{"compound": "Si₂CGe", "space_group": "P3m1", "system": "-2.4% strain applied along the [0001] axis", "method": "PBEsol", "remark": "without LO-TO splitting", "ω_max(Γ) [cm^-1]": 736}
{"compound": "MgPb", "space_group": "P4/mmm", "system": "ε_biax = +3.6% in the (001) plane", "method": "LDA", "average DOS within approximately ±0.2 eV of the Fermi level [states/eV per atom]": 0.419, "mean Fermi speed [10⁵ m/s]": 12.85, "mean biaxial stress (tension positive) [GPa]": 0.607}
{"compound": "Sn4SSe3", "space_group": "Pm", "system": "on the lattice of Ge4SSe3", "method": "optB88-vdW", "remark": "doubtful: so small a gap may close between the k-points", "theoretical E_gap [eV]": 0.03, "experimental value": "unstrained Sn4SSe3 (alloy, Pnma): band gap = 0.94 eV (300 K)"}
{"compound": "ZrSi2N4", "space_group": "R3m", "system": "+2.4% biaxial strain in the (0001) plane", "method": "GFN1-xTB (tight binding)", "remark": "doubtful: it relaxed to a cell whose proportions differ from the given one's by over 8%", "volume [Å³/atom]": 10.5}
{"compound": "Ni₃AuO₄", "space_group": "P4₂mc", "method": "PBE+U", "maximum site-projected spin moment [μB]": 1.730}
{"compound": "In₂AlNSb₂", "space_group": "I4̄m2", "method": "PET-MAD-S 1.6 (machine-learned potential)", "formation energy from the elements [eV per atom]": 0.04}
{"compound": "WMoO₆", "space_group": "P4cc", "system": "ε_biax = -1% in the (001) plane", "method": "PBE", "hole eff. mass (directional harmonic avg.) [m0]": 1.104, "energy relative to the unstrained structure [meV per atom]": 1.311, "mean biaxial stress (tension positive) [GPa]": -1.572}
{"compound": "cubic lanthanum orthoferrite", "space_group": "Pm3̄m", "system": "at a pressure of 7.5 GPa", "method": "PBEsol+U", "average DOS within approximately ±0.2 eV of the Fermi level [states/eV per atom]": 0.110, "spin polarization ratio near the Fermi energy [%]": -2.41}
{"compound": "MgScAgTl", "space_group": "F4̄3m", "method": "PBE", "c44 [GPa]": 43.21, "Poisson's ratio (Voigt–Reuss–Hill average)": 0.314, "speed of sound (longitudinal, polycrystalline) [km s⁻¹]": 3.648, "transverse wave speed cT in a polycrystalline solid [km s⁻¹]": 1.899, "Debye characteristic temperature from elastic data [K]": 228.9}
{"compound": "Hf₃V₂N₅", "space_group": "Immm", "method": "PBEsol", "net magnetic moment μ [μB/atom]": 0.25}
{"compound": "Ta2HfSi6", "space_group": "C222", "method": "PBE", "average DOS within approximately ±0.2 eV of the Fermi level [states/eV per atom]": 0.217}
{"compound": "Zn₂NBr", "space_group": "Pnma", "system": "ε_biax = +1.2% in the (100) plane", "method": "PBE", "distance from nitrogen to the furthest atom in its first coordination sphere [Å]": 1.952, "strain along the (100) plane normal [%]": -0.911}
{"compound": "Ti₂Ga", "space_group": "P6₃/mmc", "system": "at a pressure of 5 GPa", "method": "LDA", "remark": "without LO-TO splitting", "ω_max(Γ) [cm^-1]": 322}
{"compound": "InB₇N₈", "space_group": "Cmm2", "method": "r²SCAN+rVV10", "remark": "doubtful", "hole eff. mass (directional harmonic avg.) [m0]": 0.681}
{"compound": "Ba₂ZrTiO₆", "space_group": "P4/mmm", "system": "ε_biax = -1.2% in the (001) plane", "method": "PBE", "average electron effective mass [m0]": 0.57}
{"compound": "Mn₂AsCl", "space_group": "P6̄m2", "method": "MACE-MPA-0 (machine-learned potential)", "formation energy from the elements [eV per atom]": -0.28}